Calculated properties

Crystal  Symmetry  Theory  Remark  Result  experiment
Pd2HfGa  Fm-3m  vdW-DF-cx  -  formation energy per atom -0.75 eV per atom  -
palmierite-type barium orthovanadate  -  PBEsol  without LO-TO splitting  top zone-centre optical mode 860 cm-1  -
CrCl3  C2/m  BLYP  it relaxed far from the starting structure  net spin moment 0.75 μB per atom  CrCl3 (rhombohedral low-temperature phase, R-3): saturation moment per atom = 0.75 μB (in a saturating field, 2 K, magnetization)
ClF6Na3Sn2  R-3c, #167  r2SCAN+rVV10  -  atomic volume 16.4 Å³/atom  -
potassium metasilicate (K2SiO3)  P2_1/c, #14  PBEsol  -  calculated electronic band gap 3.95 eV  -
3C-silicon carbide  F-43m, #216  PBE+D3  -  static dielectric constant 10.3  static permittivity = 9.7 (3C, 300 K)
Na2Zn3(SeO3)4  C2/c  HSE06+D3  -  calculated electronic band gap 5.18 eV  -
potassium triniobate (KNb3O8)  Cmcm, #63  optB88-vdW  -  atomic volume 15.2 Å³/atom  volume = 14.91 Å³/atom (diffraction)